With HSE06, we obtain for orthorhombic SrSn₂ICl₅ [Ama2] a theoretical least direct gap of 3.45 eV.

Calculations on tetragonal Co₂(PO₄)Cl [I4₁/amd] with r²SCAN+U+rVV10 yield a theoretical least direct gap of 2.65 eV.

Calculations on trigonal BC₈N [P3m1] with r²SCAN+rVV10 yield a density of 2.31 g/cm³, an energy above competing phases of 2 meV/atom, a cohesive energy of 7.56 eV/atom and a states at Fermi level of 0.01 per eV per atom.

With HSE06, we obtain for trigonal SrB₂O₃F₂ [P31m] a volume of 10.0 Å³/atom.

Calculations on SrPdH3 [Pm-3m] (compare: elements) with PBEsol yield a volume in PBEsol of 10.91 Å³ per atom and a formation energy in PBEsol of -0.604 eV per atom.

Calculations on orthorhombic CsCu₂Cl₃ [Cmcm] with HSE06 yield a volume of 28.2 Å³/atom. Experimentally, it has a volume of 26.35 Å³/atom (diffraction).

With r²SCAN+rVV10, we obtain for matlockite-type barium fluorochloride a shear modulus of 22 GPa and a Young's modulus of 58 GPa.

With r²SCAN+rVV10, we obtain for rhombohedral BaSn₃S₄ [R3m] a net moment of 0.00 μB/atom.

Calculations on tetragonal HoV₂Ru₄Ge₂ [P4/mmm] with PBE yield an energy of formation of -0.48 eV/atom.

With PBE, we obtain for rhombohedral BeBON [R3m] a net moment of 0.00 μB/atom.

With PBEsol+DMFT at 600 K, we obtain for rhombohedral ScCrO₃ (scandium chromite) [R3̄] (double counting: following, kelvin: 600) a magnetic ions' share of the states at the poorer edge of the gap by DMFT, taken as 0 if there is no gap or a wide band sets it of 69 % and a mean lasting moment of the Cr atoms by DMFT of 2.9 μB.

Calculations on monoclinic CoZnGa₂ [P2₁/c] with PBE yield an energy of formation of -0.22 eV/atom.

Calculations on triclinic CuCrF₆ [P1̄] with HSE06 yield a volume of 12.9 Å³/atom.

Calculations on tetragonal VMnNi₆ [P4/mmm] with r²SCAN+rVV10 yield a volume of 10.9 Å³/atom.

Calculations on monoclinic Gd₂NiGe₂ [C2/m] with r2SCAN yield an energy of formation of -0.84 eV/atom.

With r²SCAN+rVV10, we obtain for trigonal CrWBr₆ [P3̄1m] a largest atomic moment of 2.64 μB, a magnetisation of 0.00 T and a lead of parallel spins over the best other order of -159.1 meV per magnetic atom.